{"formula": "Mn1 Sn3 Te4", "sg": "Pm-3m, #221", "xc": "r²SCAN+rVV10", "calculated bandgap [eV]": 0.00}
{"formula": "Ba1 Na4 P2", "sg": "R-3m, #166", "xc": "evGW0", "calculated bandgap [eV]": 2.09}
{"formula": "PbHfO3 (lead hafnium oxide)", "sg": "Amm2, #38", "xc": "DFT-HSE06", "calculated bandgap [eV]": 3.70, "lab value": "PbHfO3 (perovskite, Pbam): band gap 3.4 eV (optical measurement)"}
{"formula": "Be2 Br2 I4 Zn1", "sg": "Ibam, #72", "case": "start: HSE06", "xc": "G0W0 from HSE06 with spin-orbit coupling", "calculated bandgap [eV]": 5.60}
{"formula": "2H-cadmium(II) iodide", "xc": "G0W0 with spin-orbit coupling", "calculated bandgap [eV]": 3.63, "lab value": "band gap 3.48 eV (an indirect gap, at 77 K, by optical absorption, on a single crystal)"}
{"formula": "BaTiO3 (barium titanium oxide)", "sg": "C2221, #20", "xc": "DFT-r2SCAN", "calculated bandgap [eV]": 2.56, "lab value": "BaTiO3 (P4mm): band gap 3.3 eV"}
{"formula": "Al4 Tb1", "sg": "Imma, #74", "xc": "DFT-r2SCAN", "remark": "4f levels left out", "calculated bandgap [eV]": 0.00}
{"formula": "Ag2 Cd1 I2 Te1", "sg": "Imm2, #44", "xc": "DD-RSH-CAM with spin-orbit coupling", "calculated bandgap [eV]": 2.55}
{"formula": "Br3 Cs1 Cu2", "sg": "Cmcm, #63", "xc": "DFT-HSE06", "calculated bandgap [eV]": 3.09, "lab value": "optical gap 3.89 eV (powder, photoluminescence excitation peak at room temperature)"}
{"formula": "Cd1 O1 Sc3", "sg": "Pm-3m, #221", "xc": "DFT-r2SCAN", "calculated bandgap [eV]": 0.00}
{"formula": "Cs1 Cu1 F4", "sg": "I4/mcm, #140", "xc": "r²SCAN+rVV10", "calculated bandgap [eV]": 1.15}
{"formula": "Mn2PbAs2", "sg": "P-3m1", "xc": "r²SCAN+rVV10", "calculated bandgap [eV]": 0.45}
{"formula": "TeO2 (tellurium(IV) oxide)", "sg": "P3221, #154", "xc": "DFT-r2SCAN", "calculated bandgap [eV]": 2.98, "lab value": "TeO2 (P41212): optical gap 3.69 eV (from a Tauc plot for an indirect gap, at room temperature, by diffuse reflectance, on a powder)"}
{"formula": "LiBeF3 (lithium trifluoroberyllate)", "sg": "C2/c, #15", "xc": "r²SCAN+rVV10", "calculated bandgap [eV]": 9.27}
{"formula": "Ag3 Ga1 I2 Te2", "sg": "P-4m2, #115", "xc": "DFT-HSE06", "calculated bandgap [eV]": 1.01}
{"formula": "Ba1 Cl6 La1 Li1", "sg": "P3, #143", "xc": "DFT-HSE06", "calculated bandgap [eV]": 6.01}
{"formula": "NbO2Br (niobium dioxide bromide)", "sg": "Pnma, #62", "xc": "r²SCAN+D4", "calculated bandgap [eV]": 2.02}
{"formula": "LiCdBS3", "sg": "P-6", "xc": "G0W0 with spin-orbit coupling", "calculated bandgap [eV]": 2.29}
{"formula": "K3VS4 (potassium tetrathiovanadate(V))", "sg": "I-43m, #217", "xc": "DFT-HSE06", "calculated bandgap [eV]": 2.46}
{"formula": "C4 In2 O6", "sg": "C2/m, #12", "xc": "DFT-HSE06", "calculated bandgap [eV]": 3.15}
{"formula": "F2 O4 S1 Sn2", "sg": "P2, #3", "xc": "DFT-HSE06", "calculated bandgap [eV]": 3.64}
{"formula": "Be1 Co1 H6 Na1", "sg": "P3m1, #156", "xc": "DFT-HSE06", "calculated bandgap [eV]": 4.12}
{"formula": "Cu1 Mg2", "sg": "Pnma, #62", "xc": "DFT (LDA)", "calculated bandgap [eV]": 0.00, "lab value": "Cu1 Mg2 (Fddd): band gap 0 eV (metallic, no gap)"}
{"formula": "RbNbBr6", "sg": "F-43m", "xc": "DFT-HSE06", "calculated bandgap [eV]": 2.21}